{"formula": "monoclinic Ga2PAs", "sg": "No. 5", "xc": "DFT-PBEsol", "theoretical largest spacing between adjacent energy levels near the Fermi level [eV]": 0.814, "theoretical HOMO-LUMO gap [eV]": 0.814, "experiment": "Ga2PAs (alloy, F-43m): band gap = 2.0 eV (300 K)"}
{"formula": "triclinic Mo2S3Se", "sg": "No. 2", "xc": "HSE06@PBE", "theoretical largest spacing between adjacent energy levels near the Fermi level [eV]": 1.197, "theoretical HOMO-LUMO gap [eV]": 1.197, "experiment": "Mo2S3Se (alloy, P63/mmc): optical gap = 1.79 eV (1 layer, photoluminescence)"}
{"formula": "monoclinic KNbO3", "sg": "No. 6", "case": "substitutional hafnium on the niobium site, +2.25% (001) epitaxial strain, dopant fraction 1/6", "xc": "DFT-HSE06", "theoretical largest spacing between adjacent energy levels near the Fermi level [eV]": 3.255, "theoretical HOMO-LUMO gap [eV]": 0.000}
{"formula": "monoclinic Ge2Si3", "sg": "No. 12", "xc": "DFT-r2SCAN", "theoretical largest spacing between adjacent energy levels near the Fermi level [eV]": 0.469, "theoretical HOMO-LUMO gap [eV]": 0.469}
{"formula": "layered LiCoO2", "sg": "R-3m", "case": "neutral Co vacancy, 28-atom cell", "xc": "PBE0", "theoretical largest spacing between adjacent energy levels near the Fermi level [eV]": 2.029, "theoretical HOMO-LUMO gap [eV]": 1.402, "net spin magnetization integrated over the cell [μB]": 3, "maximum local spin moment [μB]": 0.288}
{"formula": "trigonal InGa3Te4", "sg": "No. 156", "xc": "DFT-HSE06", "theoretical largest spacing between adjacent energy levels near the Fermi level [eV]": 0.807, "theoretical HOMO-LUMO gap [eV]": 0.807}
{"formula": "monoclinic RuFeS4", "sg": "No. 10", "case": "(010) biaxial strain ε∥ = +1.5%, ordered-cell indexing", "xc": "RPBE", "theoretical largest spacing between adjacent energy levels near the Fermi level [eV]": 0.744, "theoretical HOMO-LUMO gap [eV]": 0.744}
{"formula": "tetragonal GeSi5N8", "sg": "No. 82", "case": "neutral germanium on the silicon site (site 1 of 2), periodic cell with 56 atoms", "xc": "HSE06@PBE", "theoretical largest spacing between adjacent energy levels near the Fermi level [eV]": 5.182, "theoretical HOMO-LUMO gap [eV]": 5.182}
{"formula": "In4Se3S", "sg": "P3m1", "case": "neutral S vacancy, 32-atom cell", "xc": "HSE06@PBE", "theoretical largest spacing between adjacent energy levels near the Fermi level [eV]": 0.792, "theoretical HOMO-LUMO gap [eV]": 0.792}
{"formula": "tetragonal Ge4Si", "sg": "No. 119", "xc": "DFT-HSE06", "theoretical largest spacing between adjacent energy levels near the Fermi level [eV]": 0.907, "theoretical HOMO-LUMO gap [eV]": 0.907, "experiment": "Ge0.8Si0.2 (diamond, random alloy, Fd-3m): band gap = 0.85 eV (300 K)"}
{"formula": "tetragonal MgZnO2", "sg": "No. 115", "xc": "r2SCANh+D4", "theoretical largest spacing between adjacent energy levels near the Fermi level [eV]": 3.401, "theoretical HOMO-LUMO gap [eV]": 3.401, "experiment": "Mg0.5Zn0.5O (alloy): band gap = 4.5 eV (film, metastable solid solution)"}
{"formula": "monoclinic MgZn5O6", "sg": "No. 8", "xc": "DFT-PBE", "theoretical largest spacing between adjacent energy levels near the Fermi level [eV]": 1.096, "theoretical HOMO-LUMO gap [eV]": 1.096}
{"formula": "Ge4S2SeTe", "sg": "Pm", "xc": "DFT (LDA)", "theoretical largest spacing between adjacent energy levels near the Fermi level [eV]": 0.726, "theoretical HOMO-LUMO gap [eV]": 0.726}
{"formula": "cubic Cs2ZrI6", "case": "substitutional antimony on the zirconium site, substitution level 1/4", "xc": "PBEsol0", "theoretical largest spacing between adjacent energy levels near the Fermi level [eV]": 1.801, "net spin magnetization integrated over the cell [μB]": 1, "maximum local spin moment [μB]": 0.125}
{"formula": "monoclinic SnSi9", "sg": "No. 8", "xc": "HSEsol", "theoretical largest spacing between adjacent energy levels near the Fermi level [eV]": 0.372, "theoretical HOMO-LUMO gap [eV]": 0.372}
{"formula": "monoclinic BaHg2Si2Se7", "sg": "No. 7", "case": "neutral interstitial barium, periodic cell with 24 atoms", "xc": "HSE06@PBE", "theoretical largest spacing between adjacent energy levels near the Fermi level [eV]": 1.498, "theoretical HOMO-LUMO gap [eV]": 1.498}
{"formula": "monoclinic GeSi2N4", "sg": "No. 6", "xc": "GLLB-SC", "theoretical largest spacing between adjacent energy levels near the Fermi level [eV]": 5.751, "theoretical HOMO-LUMO gap [eV]": 5.751}
{"formula": "WMoSe4", "sg": "C2/m", "case": "neutral Se interstitial, 24-atom cell", "xc": "r2SCANh", "remark": "doubtful: the cells may differ in a second way, such as a distortion that only some of them made, so their differences needn't come from the stated change", "theoretical largest spacing between adjacent energy levels near the Fermi level [eV]": 1.208, "theoretical HOMO-LUMO gap [eV]": 1.208, "experiment": "Mo0.5W0.5Se2 (monolayer, P63/mmc): optical gap = 1.65 eV (monolayer, 12 K, photoluminescence)"}
{"formula": "orthorhombic Al2SeS", "sg": "No. 31", "case": "neutral aluminum vacancy (next to 1 Al and 3 S), periodic cell with 32 atoms", "xc": "TPSS", "theoretical largest spacing between adjacent energy levels near the Fermi level [eV]": 1.590, "theoretical HOMO-LUMO gap [eV]": 0.000}
{"formula": "monoclinic In3Al4P4As3", "sg": "No. 8", "case": "substitutional selenium on the arsenic site (site 3 of 3), substitution level 1/9", "xc": "DFT-r2SCAN", "theoretical largest spacing between adjacent energy levels near the Fermi level [eV]": 1.050, "theoretical HOMO-LUMO gap [eV]": 0.000}
{"formula": "tetragonal Ag2O", "sg": "No. 134", "case": "ε_biaxial = +1.5%, strain plane (001)", "xc": "PBE0", "remark": "doubtful", "theoretical largest spacing between adjacent energy levels near the Fermi level [eV]": 1.769, "theoretical HOMO-LUMO gap [eV]": 1.769, "experiment": "Ag2O (Pn-3m): optical gap = 1.34 eV (roughly, from a Tauc plot that assumes an indirect gap, at an unstated temperature, by diffuse reflectance, on a powder)"}
{"formula": "rock salt PbTe", "sg": "No. 225", "xc": "DFT-PBEsol", "theoretical largest spacing between adjacent energy levels near the Fermi level [eV]": 0.725, "theoretical HOMO-LUMO gap [eV]": 0.725, "experiment": "band gap = 0.32 eV (rock salt, 300 K, earlier experiment)"}
{"formula": "tetragonal PtS", "case": "substitutional phosphorus on the sulfur site, -1% (001) epitaxial strain, dopant fraction 1/16", "xc": "DFT-PBE", "theoretical largest spacing between adjacent energy levels near the Fermi level [eV]": 0.414, "theoretical HOMO-LUMO gap [eV]": 0.000, "experiment": "undoped PtS (tetragonal, B17, P42/mmc): optical gap = 0.8 eV (polycrystal)"}
{"formula": "moissanite-6H (SiC)", "case": "substitutional boron on the silicon site (site 3 of 3), substitution level 1/24", "xc": "GFN1-xTB (tight binding)", "theoretical largest spacing between adjacent energy levels near the Fermi level [eV]": 2.175, "theoretical HOMO-LUMO gap [eV]": 0.000, "experiment": "undoped SiC (6H, P63mc): band gap = 3.02 eV (0 K, indirect)"}